DFT results

| Crystal | Space group | Theory | V/N [Å^3/atom] | expt. |
|---|---|---|---|---|
| FeCd$_{6}$ intermetallic | Cmcm | MACE-MPA-0 (machine-learned potential) | 21.1 | - |
| YB (yttrium boride) | Cmcm | PBEsol | 17.8 | - |
| ZrRhGa intermetallic | P$\bar{6}$2m | PET-OMat-S (machine-learned potential) | 17.2 | - |
| ZrVGe (zirconium vanadium germanide) | I4/mmm | PBEsol | 16.5 | - |
| beta-CuCNS | R3m | PBEsol | 16.6 | CuCNS (Pbca): volume = 16.53 Å³/atom (diffraction) |
| PdAl$_{4}$Si (palladium aluminum silicide) | R$\bar{3}$m | PBEsol | 17.4 | - |
| W$_{6}$Si$_{3}$C$_{2}$N | P2 | PBEsol | 12.8 | - |
| Sn$_{3}$SiO$_{8}$ | P$\bar{4}$m2 | rigid-ion Morse (force field) | 25.6 | - |
| Ba$_{2}$AuO$_{2}$Br | R$\bar{3}$m | PBEsol | 26.2 | - |
| In$_{3}$Bi$_{3}$TeSe$_{5}$ | Cm | PBEsol | 29.1 | - |
| MgZn$_{3}$Cd$_{2}$S$_{2}$Se$_{4}$ | Cm | HSE06 | 24.3 | - |
| aluminum monotelluride | Fm$\bar{3}$m | r²SCAN-L | 24.8 | - |